Computed values

When GeO8Zr3 (I-42m) (pressure: 1.5 GPa) is calculated with HSE06+BSE, the ground-state direct-exciton binding energy is 0.560 eV, the first bright exciton energy E_X is 5.577 eV and the BSE refractive index at 589 nm is 2.231.
We ran PET-MAD-S 1.6 (machine-learned potential) on AsAuC2Ta4 (P-6m2) and found that its formation energy is -0.60 eV atom⁻¹.
When Ga2In3Sb5 (C2/m) is calculated with PET-MAD-S 1.6 (machine-learned potential) (remark: without LO-TO splitting), the maximum zone-center phonon frequency (no LO-TO splitting) is 129 cm⁻¹.
We ran PBEsol on HgMnSSe (Cm) and found that its N(E) within ~0.2 eV of E_F is 0.056 states/eV per atom, its spin polarization ratio near the Fermi energy is 28.04 % and its maximum spin magnetic moment on a single atom is 4.161 Bohr magnetons.
We ran HSE06 on Ba2S5Zr2 (P4/mmm) and found that its calculated VBM–CBM gap is 0.00 eV.
We ran r²SCAN on Cl4In2RbTl (P2/m) and found that its Debye temperature Θ_D from the average sound velocity is 127.0 K.
We ran PBEsol on RbMgIrCl6 (P312) and found that its static dielectric constant ε_0 is 5.3.
When Hg3S4Sn (P-43m) (+1% biaxial strain parallel to (001)) is calculated with v2-sregTM (remark: doubtful), the harmonic mean of the directional hole effective masses is 1.054 m0.
When CsCl-type MgO (pressure: 16 GPa) is calculated with MACE-MPA-0 (machine-learned potential), the volume is 8.3 Å³/atom. In experiments on MgO (Fm-3m) at ambient pressure, the volume is 9.33 Å³/atom (diffraction).
When HfZr2PtAu2Al3 (Amm2) is calculated with r²SCAN, the reflectance at 589 nm is 51.21 %, the refractive index at 589 nm is 3.581, the extinction coefficient k at 589 nm is 2.894, the refractive index at 193 nm is 1.915 and the extinction coefficient k at 193 nm is 2.139.
We ran r²SCAN on Ag2S5Sb2Se (Cm) (pressure: 6 GPa) and found that its length of lattice vector a is 14.03 Å, its unit cell dimension b is 3.881 Å, its unit-cell parameter c is 8.004 Å, its crystal density is 5.475 g/cm3, its average distance from each atom to its closest neighbor is 2.480 Å and its shortest Ag–neighbor distance in the first coordination shell is 2.501 Å.
When Ge2HfTaW2 (P4mm) (cell parameters taken from HfTaV2Ge2) is calculated with LAK, the N(E) within ~0.2 eV of E_F is 0.492 states/eV per atom.